Calculated properties

hybrid DFT (HSE06) predicts that CaSnGeO5 (C2/c) has a calculated minimum direct energy gap of 4.51 eV and a calculated E_g^SOC of 4.50 eV.
DFT (r2SCAN) predicts that the strontium hafnium oxide Sr2Hf3O8 (C2/m) has a mass per unit volume of 7.07 g cm⁻³, an energy relative to competing phases of 69 meV per atom and an atomization energy per atom of 7.11 eV atom⁻¹.
DFT (r2SCAN) gives the thorium phosphide ThP (Fm-3m) a net magnetic moment μ of 0.00 μ_B/atom.
a search for hops corrected in HSE06 (with a learned potential, which alone relaxed some or all structures) predicts that scheelite-type SrMoO4 (I41/a) has an E_m (H_i, lowest-barrier path, HSE06) of 0.346 eV.
hybrid DFT (HSE06) gives Lu2Hf2O7 (C2/m) a calculated VBM–CBM gap of 5.76 eV.
DFT (r2SCAN) gives Hg12Cd11BO24 (C2/m) an enthalpy of formation of -0.81 eV atom⁻¹.
DFT (r2SCAN) gives the gadolinium zirconium phosphide GdZrP (I4/mmm) an enthalpy of formation of -1.18 eV atom⁻¹.
DFT (r2SCAN) gives wurtzite-stannite Cu2ZnSnS4 an enthalpy of formation of -0.57 eV atom⁻¹. Experimentally, Cu2ZnSnS4 (I-4) has a formation enthalpy of -468 kJ/mol (at 298 K, by reaction calorimetry from simple sulphides).
DFT-PBEsol gives the zirconium niobium carbide ZrNbC2 (R-3m) a bulk modulus of 279 GPa.
DFT (r2SCAN) predicts that the zirconium gallium nitride Zr2GaN (P63/mmc) has a ΔE for the lowest-energy site swap of two unlike atoms of 4.14 eV.
DFT (r2SCAN) gives the aluminum silicide Al31Si (Pm-3m) (NSP calculation) an enthalpy of formation of 0.02 eV atom⁻¹.
DFT (r2SCAN) gives HeCu48Ge18 (P1) (NSP calculation) an average volume per atom of 12.9 Å^3/atom.
r2SCANh predicts that Ca8Mg8(AsO4)7(SeO4)F8 (C2) (remark: the magnetic order is undecided) has a maximum local moment m_max of 0.30 Bohr magnetons and a μ_0M of 0.02 T.
an estimate of Ce³⁺'s light (r2SCAN+U ΔSCF and a learned potential's force constants) gives Na3GdI6 (C2) an estimated ΔE_Stokes(Ce³⁺) of 0.08 eV and an estimated spectral width of each of the two luminescence bands of trivalent cerium at room temperature of 110 meV.
hybrid DFT (HSE06) gives the magnesium chromium oxide MgCrO4 (Cmcm) a calculated VBM–CBM gap of 3.78 eV.
DFT (r2SCAN) gives Nb36Ga17GeC18 (P-6m2) a mass per unit volume of 7.69 g cm⁻³, an energy relative to competing phases of 1 meV per atom, an atomization energy per atom of 6.45 eV atom⁻¹ and a total DOS at the Fermi energy of 0.39 per eV per atom.
DFT (r2SCAN) predicts that Cu2B2Te3Se (C2) has an average volume per atom of 20.4 Å^3/atom.
DFT (r2SCAN) predicts that the (010) surface of nickel boride Ni5B3 (Cmcm) (NSP calculation) has a surface energy of 2.01 J/m^2.
DFT (r2SCAN) gives the holmium hafnium nitride HoHfN2 (P4/mmm) an average volume per atom of 12.8 Å^3/atom.
DFT (r2SCAN) predicts that the (0001) surface of gadolinium tungsten oxide Gd6WO12 (R-3) has an E_vac − E_VBM of 5.83 eV.
DFT (r2SCAN) gives Cu in dilute solid solution in intermetallic Ag5Au2 (C2/c) a solution enthalpy ΔH_sol of copper of 0.30 eV, a ΔH_sol(Cu) at saturation of 0.30 eV, a change in supercell volume due to one Cu atom of -5.3 Å^3 and a Cu–vacancy binding energy of -0.02 eV.
DFT (r2SCAN) predicts that Y3CBi (Cmmm) has a mass per unit volume of 6.66 g cm⁻³, an energy relative to competing phases of -4 meV per atom, an atomization energy per atom of 5.16 eV atom⁻¹ and a total DOS at the Fermi energy of 0.50 per eV per atom.
DD-RSH-CAM with spin-orbit coupling predicts that CdGaSbTe (Pmn21) has a calculated energy by which the lowest direct gap exceeds the band gap with the DD-RSH-CAM functional of 0.00 eV.
r2SCAN+rVV10 gives the potassium indium selenide KIn5Se8 (C2/m) a shear modulus of 17 GPa and an elastic modulus of 45 GPa.
G0W0@r2SCAN (with r2SCAN's spin-orbit coupling added) predicts that the zinc hafnium nitride ZnHfN2 (Pna21) has a calculated G0W0+SOC direct band gap of 4.28 eV and a calculated energy difference between the lowest direct and fundamental quasiparticle gaps (G₀W₀ including spin–orbit coupling) of 0.57 eV.
the study of adsorption in HSE06+D4 (starting from r2SCAN's structures) predicts that the (110) surface of tin selenide Sn3Se4 (Pbam) (slab: large) has a CO adsorption energy (HSE06+D4) of -0.15 eV.
an optimally tuned hybrid with spin-orbit coupling predicts that Ba3Ag2S4 (C2/m) has a calculated VBM–CBM gap of 3.21 eV.
DFT (r2SCAN) predicts that BiMn2O6 (P-31m) has a bulk modulus of 175 GPa.
r2SCANh gives WMoO4 (P-1) an enthalpy of formation of -2.10 eV atom⁻¹.
hybrid DFT (HSE06) predicts that the nickel tantalum oxide NiTa2O6 (P42/mnm) has a maximum local moment m_max of 1.73 Bohr magnetons, a μ_0M of 0.00 T and an energy change from FM to the most stable non-FM ordering of -3 meV per magnetic atom. Experimentally, it has an ordered moment of 1.6 μB (for Ni, 1.5 K, neutron powder diffraction).
DFT (r2SCAN) predicts that the scandium tantalum nitride Sc3TaN4 (R-3m) has an average volume per atom of 11.1 Å^3/atom.
hybrid DFT (HSE06) gives MgCdSn2As4 (I-4) a calculated minimum direct energy gap of 0.84 eV and a calculated E_g^SOC of 0.75 eV.